intermetallic SnAu [P6/mmm, #191], 3/3 superlattice; r2SCAN; calculated band gap: 0.0 eV; vs measured: SnAu (B8_1, P63/mmc): band gap = 0 eV (a metal, no gap)
beta-CuCNS [R3m, #160]; RS-DDH; calculated band gap: 4.1 eV; vs measured: optical gap = 3.6 eV (β, p-type, absorption edge at 345 nm, diffuse reflectance)
α-SnS [Pnma]; WC; calculated band gap: 0.7 eV; vs measured: band gap = 1.15 eV (orthorhombic layered, 80 K, optical absorption)
Y2Pt2NiPdIn2 [P3m1], 1 + 1 superlattice; PBEsol; calculated band gap: 0.0 eV
GeSnC [I4₁md, #109]; MS-B86bl; calculated band gap: 0.0 eV
WVBC [Pmm2, #25], 2/2 superlattice; rev-vdW-DF2; calculated band gap: 0.0 eV
GaYCO [P6₃mc, #186]; HSE12s; calculated band gap: 2.5 eV
tin zinc sulfide (SnZnS₂), sheet; HISS; calculated band gap: 1.7 eV